Computed values

Task: estimate the r2SCAN result for the (101) face of ZrFeCo (Imma, orthorhombic).
Answer: surface energy 2.40 J/m2

Task: estimate the r2SCAN result for LiPd2Bi2 (P-6m2, hexagonal).
Answer: volume 19.9 Å³/atom

Task: estimate the r2SCAN+rVV10 result for the (101) surface of BaY2S4 (Pnma).
Answer: surface energy 0.90 J/m2

Task: estimate the r2SCAN result for V_Hf^{×} in SrHf(BO3)2 (R-3, rhombohedral) (Hf-rich conditions).
Answer: formation energy 17.35 eV

Task: estimate the r2SCAN+rVV10 result for NiCu2Zn5 (I4/mmm, tetragonal).
Answer: shear modulus 43 GPa and Young's modulus 118 GPa

Q: What does DD-r2SCANH with spin-orbit coupling give for CuGaOSe (P21/c)?
A: The calculated band gap is 1.52 eV.

Task: estimate the the study of a defect (r2SCAN, against HSE06's band edges) result for Mg_Y in scheelite-type yttrium orthovanadate.
Answer: defect's formation energy in mid-gap, under the growth that favours it 1.24 eV

Task: estimate the r2SCAN+rVV10 result for Ti3SnO8 (Cmmm).
Answer: magnetic moment 0.00 μB/atom

Q: What does r2SCAN give for DyAuGe (P63mc, hexagonal)?
A: The volume is 20.7 Å³/atom.
When it is measured, the volume is 20.46 Å³/atom (diffraction).

Task: estimate the r2SCAN result for ZnInAlO4 (Cmcm, orthorhombic).
Answer: calculated least direct gap 2.38 eV

Task: estimate the r2SCAN result for Sc7In8RuF48 (R-3, rhombohedral).
Answer: volume 14.8 Å³/atom

Q: What does r2SCAN give for NaGaSe2 (Pna21, orthorhombic)?
A: The volume is 26.7 Å³/atom.

Q: What does r2SCAN give for AgCuGeSe3 (Cc)?
A: The magnetic moment is 0.00 μB/atom.

Task: estimate the r2SCAN result for the (101) face of V2FeGe (Ama2, orthorhombic).
Answer: surface energy 2.14 J/m2

Task: estimate the r2SCAN result for Sr2Rh (Fm-3m, cubic).
Answer: shear modulus 12 GPa and Young's modulus 33 GPa

Q: What does r2SCAN give for NbSiAs (P4/nmm) (partner: Cu(001), face: (0 0 1))?
A: The work of adhesion to Cu(001) by r2SCAN is 2.30 J/m², the wetting ratio with Cu(001) by r2SCAN is 0.66 and the energy of the interface with Cu(001) by r2SCAN is 0.37 J/m².